r2SCAN predicts that the (10-14) surface of NdNiAl4Ge2 (R-3m) (no spin) has a work function φ of 4.0 eV.
r2SCAN gives the (10-10) face of HfTa8Pt8AuGa9 (P31m) a work function φ of 4.4 eV.
PBEsol gives the (102) face of ThNi2Si2 (I4/mmm) (NSP calculation) a work function φ of 4.3 eV.
r2SCAN predicts that the (102) face of Fe2CoPt (P4/mmm) has a work function φ of 4.8 eV.
r2SCAN predicts that the (0001) face of WTc3 (P63/mmc) has a work function φ of 4.7 eV.
r2SCAN predicts that the (101) face of GeSi8As7 (P2/m) has a work function φ of 5.1 eV.
r²SCAN+rVV10 gives the (0001) face of Pb4AsP3 (R-3) a work function φ of 5.0 eV.
r2SCAN gives the (110) face of AlTi3Mo2N3 (P4/mmm) a work function φ of 3.5 eV.
r²SCAN+D4 gives the (11-22) face of omega-Zr (P6/mmm) a work function φ of 3.7 eV. As measured, Zr (P63/mmc) has a work function of 4.05 eV (photoelectric measurement).
r2SCAN predicts that the (10-13) face of CaBeSi (P63/mmc) has a work function φ of 3.1 eV.
r2SCAN predicts that the (10-13) face of Mn3Ni2Zn (P-3m1) has a work function φ of 4.3 eV.
r²SCAN+rVV10 gives the (0001) face of Sb4AsTe4 (P-3m1) a work function φ of 4.3 eV.
r2SCAN predicts that the (310) face of Ti5C4O (I4/m) has a work function φ of 3.6 eV.
r2SCAN gives the (110) face of NbOsSb (F-43m) a work function φ of 4.2 eV.
r2SCAN predicts that the (10-1) surface of Sc2WC3 (C2/m) has a work function φ of 4.0 eV.
r2SCAN predicts that the (10-11) face of 9R-BaRuO3 has a work function φ of 2.8 eV.
PBEsol predicts that the (112) surface of HoScHg (Pnma) has a work function φ of 3.6 eV.
r2SCAN gives the (111) face of CoNiSi4 (I41/amd) (NSP calculation) a work function φ of 5.0 eV.
r²SCAN+rVV10 gives the (310) face of In3Br4 (Pm-3m) a work function φ of 5.1 eV.
r²SCAN+rVV10 gives the (010) face of Cs6SBr (C2/m) a work function φ of 2.0 eV.
r2SCAN gives the (01-15) face of Ta2B2C (R-3m) a work function φ of 4.1 eV.
r²SCAN+rVV10 gives the (10-17) face of Ge3Te4 (R-3m) a work function φ of 5.0 eV.
r²SCAN+rVV10 gives the (105) face of Cs2Au (I4/mmm) a work function φ of 1.9 eV.
PBEsol gives the (061) face of Mn2AlB2 MAB phase a work function φ of 4.6 eV.